Calculated properties

According to a hybrid's calculation of manganese's light (HSE06 ΔSCF on r2SCAN+U's structure, scaled to measurement), Sr2CaWO6 [P21/c] has a luminescence energy of divalent manganese of 1.93 eV.
According to r2SCAN+rVV10, Cs6SeI4 [R-3c] has a modulus of elasticity in shear of 5 GPa and an E of 14 GPa.
According to r²SCAN, FeCo4Ni8 [C2/m] has an average formation energy E_f for a vacancy set of 1.64 eV.
According to an optimally tuned hybrid (PBE-based), LuInO3 [Ibca] has a tuned short-range Fock exchange fraction α of 25.2 % and a spread of the WF selected for tuning of 1.14 Å².
At the HSE06 level, CsLu2CuSe4 [Cmcm] shows a calculated Eg^dir of 2.07 eV and a calculated energy gap including spin-orbit interaction of 1.82 eV.
At the r²SCAN level, a neutral O monovacancy (v_O) in KV4O10 [Cmcm] shows a vacancy-induced change in total magnetic moment of 0.93 μ_B.
At the r²SCAN level, CaNdTe2 [P4/nmm] shows a formation enthalpy of -1.80 eV per atom.
At the r²SCAN level, Nb4NiBi2 [I4/mcm] (remark: with spin-orbit coupling) shows an energy relative to competing phases of 40 meV per atom.
At the r²SCAN level, ScGeO [P4/nmm] shows a γ (most stable face and termination) of 0.89 J/m² and a work function of the most stable termination of the lowest-energy surface of 4.25 eV.
At the HSE06, as a correction to r2SCAN+rVV10 level, the (0 1 0) face of MnWO4 (manganese(II) tungstate) [P2/c] shows a HSE06 depth of the valence band maximum below the vacuum level of 6.26 eV and an electron affinity χ of the lowest-energy surface calculated with HSE06 of 3.18 eV.
According to r²SCAN, Zr2Fe3Ir [R-3m] has a largest atomic magnetic moment of 2.73 μ_B, a saturation magnetic polarisation Js of 0.83 T, a Fermi-level spin polarization magnitude of 16 % and an energy change from FM to the most stable non-FM ordering of 32 meV per magnetic atom.
At the G₀W₀@r2SCAN (with r2SCAN's spin-orbit coupling added) level, Sr2SnO4 (strontium orthostannate) [P4_2/ncm] shows a calculated spin-orbit-corrected G0W0 minimum direct gap of 5.32 eV and a calculated direct QP gap minus fundamental QP gap (G_0W_0, SOC included) of 0.00 eV.